Calculated properties

[GGA-PBEsol] orthorhombic TiV₂NbO₈ [C222, no. 21]: formation energy = -2.7 eV atom⁻¹
[HSE] cubic K₂TaBr₆ [Fm-3m, no. 225], -1.2% [110] uniaxial strain (remark: doubtful: the cells may be in different spin or electronic states, so their differences needn't come from the stated change): electronic density of states near the Fermi level (within about 0.2 eV) = 0.523 states/eV per atom, elastic strain energy = -4.851 meV/atom, uniaxial normal stress (compression negative) = -0.245 GPa
[GGA-PBEsol] orthorhombic Ti₅Ni₆Cu [Immm, no. 71]: formation energy = -0.3 eV atom⁻¹
[GGA-PBEsol] hexagonal Fe₄PtNi [P6/mmm, no. 191], under biaxial strain of +1% in the (0001) plane: V/N = 12 Å3/atom
[GGA-PBEsol] monoclinic Sr₅BiPO₂ [Cm, no. 8], at the lattice parameters of Ba₅BiPO₂: optical transition energy (median) = 2.809 eV
[mBEEF] rhombohedral SnGeSeTe [R3m, no. 160]: V/N = 27 Å3/atom
[HSE06+D3(BJ)] C22H24O4 [P-1] (remark: doubtful: the cell isn't fully relaxed): calculated minimum direct energy gap = 3.567 eV, orientationally averaged effective hole mass (harmonic average) = 8.640 m_0
[r2SCAN-L] cubic UGe₃ [Pm-3m, no. 221]: V/N = 19 Å3/atom [lab value: volume 18.60 Å³/atom (diffraction)]
[r²SCAN] beta-beryllia, -3% [100] uniaxial strain: calculated band gap = 8.2 eV [lab value: unstrained BeO (P63mc): band gap 10.6 eV]
[HSE] MnPd2In [Fm-3m], +3% biaxial strain in the (001) plane, other dimensions held: net magnetic moment μ = 1.2 μ_B/atom
[GGA-PBEsol] orthorhombic KAg₃F₆ [Cmmm, no. 65]: V/N = 16 Å3/atom
[MS-PBEl] monoclinic Mg₄La₂AuAg [Pm, no. 6]: electronic density of states near the Fermi level (within about 0.4 eV) = 0.629 states/eV per atom
[LDA] Cu2CoO3 [Pmmn]: electronic density of states near the Fermi level (within about 0.4 eV) = 0.861 states/eV per atom, DOS spin polarization near EF = -43.79 %, maximum atom-resolved spin moment = 2.328 Bohr magnetons
[MS-B86bl] Rb3NiO2 [P42/mnm], spins alternating (001) planes (remark: doubtful: it includes the strain energy of another functional's geometry): total energy relative to the FM-initialised calculation = 5.20 meV per Ni atom
[DD-RSH-CAM] rocksaline MgMoN₂, +3% [11-20]/[0001] shear strain: calculated band gap = 1.2 eV
[HSE] cubic WIrCoCu [F-43m, no. 216], pressure: 4 GPa: calculated band gap = 0.0 eV
[r2SCAN+SOC] fluorite-type PtSn₂ [Fm-3m, no. 225], under biaxial strain of -0.75% in the (111) plane: electronic density of states near the Fermi level (within about 0.2 eV) = 0.314 states/eV per atom, mean magnitude of the group velocity on the Fermi surface = 8.516 10⁵ m/s, elastic strain energy = 0.920 meV/atom, half-trace of the in-plane stress tensor (compression negative) = -0.882 GPa
[r²SCAN] V4CdO10 [Amm2]: net magnetic moment μ = 0.1 μ_B/atom
[rev-vdW-DF2] trigonal HfTi₃MoTe₁₀ [P3m1, no. 156]: electronic density of states near the Fermi level (within about 0.4 eV) = 0.567 states/eV per atom
[GGA-PBEsol] monoclinic Cd₃Sn₃S₄Se₂ [C2/m, no. 12]: V/N = 23 Å3/atom
[MACE-MPA-0 (machine-learned potential)] tetragonal WV₄ [I4/m, no. 87]: compression modulus = 212 GPa
[r2SCAN-L] tetragonal Ti₂NiLi₅ [I4/mmm, no. 139], at the lattice parameters of Ti₂NiZn₅: calculated band gap = 0.0 eV
[mBEEF] tetragonal NaGaTe₂ [P-4m2, no. 115], at the lattice parameters of AgGaTe₂: reflectivity at 589 nm = 22.83 %, index of refraction at 589 nm = 2.759, absorption index k at 589 nm = 0.414, index of refraction at 193 nm = 2.164, absorption index k at 193 nm = 1.900
[BLYP] cubic LuCu₆Se₈ [Fm-3m, no. 225]: electronic density of states near the Fermi level (within about 0.4 eV) = 0.327 states/eV per atom